Calculations on HfTi2SiO8 (space group Pmmn) with AM05 yield a conduction-band effective mass of 1.39 m0.

Calculations on Ga₇P₅Sb₂ (space group R3m, No. 160) with SevenNet-l3i5 (machine-learned potential) yield a bulk modulus of 63 GPa.

Calculations on Zr₅BSn₃ (space group P6₃/mcm, No. 193) (-1% uniaxial strain along [1-100]) with r2SCAN yield a DOS within ~0.4 eV of E_F of 0.546 states/eV per atom, a strain energy per atom of 1.349 meV atom⁻¹ and a stress along the uniaxial loading direction (positive for tension) of -2.098 GPa.

With HSE06+D3, we obtain for γ-glycine (C₂H₅NO₂) an atomic volume of 8 Å^3/atom. As measured, it has a volume of 7.79 Å³/atom (173 K, diffraction).

Calculations on niobium pentafluoride (space group P4/n, No. 85) (at 3 GPa) with r2SCAN+D3(BJ) yield a conduction-band effective mass of 2.59 m0.

With HSE06, we obtain for Hf₂PbSr₃O₉ (space group P3̄m1, No. 164) a calculated minimum direct band gap of 4.992 eV and a median optical transition energy E_med of 9.688 eV.

Calculations on PbLi₂MgS₄ (space group I4̄2m, No. 121) with PBEsol yield an atomic volume of 22 Å^3/atom.

With HSE06, we obtain for ordered Mg₂Si₀.₅Ge₀.₅O₄ (space group F4̄3m, No. 216) (+1.5% biaxial strain in the (001) plane) a calculated minimum direct band gap of 5.819 eV, a strain energy per atom of 4.368 meV atom⁻¹ and a direction-averaged in-plane stress σ_ip (positive for tension) of 4.887 GPa.

With MACE-MPA-0 (machine-learned potential), we obtain for Al₃HfC₃Si (space group R3m, No. 160) an E_f of -0.1 eV per atom.

Calculations on B₃AlP₄ (space group Amm2, No. 38) with PBEsol yield an atomic volume of 14 Å^3/atom.

With TPSS, we obtain for Pd₂CoZr₃Ge₃ (space group Amm2, No. 38) (on the lattice of Ti3CoPd2Ge3) a DOS within ~0.2 eV of E_F of 0.655 states/eV per atom.

Calculations on MnNi8Cu2 (space group C2/m) with PBEsol yield an atomic volume of 11 Å^3/atom.

With PET-OMat-S (machine-learned potential), we obtain for ordered ZrAuAl₀.₂₅Ga₀.₇₅ (space group P4̄3m, No. 215) (+3% uniaxial strain along [001]) an atomic volume of 21 Å^3/atom.

With GLLB-SC, we obtain for C₈H₆Se₂ (space group P2₁/c, No. 14) a directionally averaged hole effective mass (harmonic mean) of 3.748 m0.

With B1WC, we obtain for GaInS₂Se (space group Cmc2₁, No. 36) a calculated band gap of 2.3 eV.

With r2SCAN, we obtain for chalcopyrite magnesium germanium phosphide (+1% biaxial strain in the (001) plane) a conduction-band effective mass of 0.36 m0.

With HSE06+D3, we obtain for selenium dioxide (space group P2₁2₁2₁, No. 19) a calculated minimum direct band gap of 4.879 eV and a directionally averaged hole effective mass (harmonic mean) of 4.772 m0.

With PBEsol, we obtain for Ni₄Hf₃ (space group I4/mmm, No. 139) (on the lattice of Ti3Ni4) a DOS within ~0.2 eV of E_F of 0.660 states/eV per atom.

Calculations on A15 iron with PBEsol yield an atomic volume of 11 Å^3/atom. Experimentally, Fe (Im-3m) has a volume of 11.76 Å³/atom (298 K, diffraction).

Calculations on InCu₆La₂ (space group P3̄m1, No. 164) with SCAN yield a DOS within ~0.2 eV of E_F of 0.501 states/eV per atom.

With r2SCAN, we obtain for Pb2AgCuS2F2 (space group P-4m2) a calculated band gap of 1.5 eV.

Calculations on C₁₄H₄S₁₂ (space group P1̄, No. 2) (+3% uniaxial strain along [010], other dimensions held) with M06-HF (remark: doubtful: the cells may differ in a second way, such as a distortion that only some of them made, so their differences needn't come from the stated change) yield a calculated minimum direct band gap of 7.143 eV.

With GFN1-xTB (tight binding), we obtain for SnGeSi4N8 (space group I-4) a bulk modulus of 163 GPa.

Calculations on In₃Se₄ (space group R3̄m, No. 166) (at 4 GPa) with r2SCAN+D3(BJ) yield an atomic volume of 23 Å^3/atom.